Computed values

| crystal | space group | system | functional | remark | result | experiment |
|---|---|---|---|---|---|---|
| Re3B | Cmcm | -1.6% uniaxial strain along [100] | PBE | - | lattice parameter along the a axis 2.858 Å; b 9.444 Å; c-axis lattice parameter 7.387 Å; theoretical density 18.97 g/cm3; average distance from each atom to its closest neighbor 2.229 Å; minimum first-shell distance around Re 2.216 Å | Re3B (Cmcm): a = 2.89, b = 9.313, c = 7.258 Å (diffraction, on the paper's own axes); unstrained Re3B (Cmcm): density = 19.66 g/cm³ (X-ray density) |
| GaAsP2Se6 | P21 | -2% biaxial strain in the (100) plane | PBE | - | calculated E_gap 0.37 eV | - |
| rock-salt NaF | Fm-3m | - | r2SCAN | - | theoretical density 2.898 g/cm3; average distance from each atom to its closest neighbor 2.291 Å; lattice parameter along the a axis 4.583 Å; average of the 6 shortest interatomic distances from the Na site 2.291 Å | density = 2.79 g/cm³ (cubic, single crystal, 298 K), a = 4.62 Å (cubic) |
| CeOCl | Cmme | - | PBE | - | theoretical density 5.504 g/cm3; average distance from each atom to its closest neighbor 2.638 Å; lattice parameter along the a axis 5.747 Å; b 5.793 Å; c-axis lattice parameter 6.944 Å; average of the 4 shortest interatomic distances from the Ce site 2.369 Å | CeOCl (tetragonal, P4/nmm): density = 5.5 g/cm³ |
| P5I2 | R-3m | - | SCAN | doubtful: it includes the strain energy of another functional's geometry | E_form 0.34 eV per atom | - |
| Ga2SeS | P3m1 | -4.5% biaxial strain in the (0001) plane | optB88-vdW | - | calculated lowest direct bandgap 1.930 eV | - |
| InTaAs2Cl2 | Pm | -0.8% biaxial strain in the (001) plane | PBE+D3(BJ) | - | longest As–neighbour distance in the first coordination sphere 2.668 Å; out-of-plane strain ε_⊥ for the (001) orientation 0.339 % | - |
| Li2HfMoO6 | R3 | +0.8% biaxial strain in the (0001) plane | HSE06 | - | calculated lowest direct bandgap 4.613 eV | - |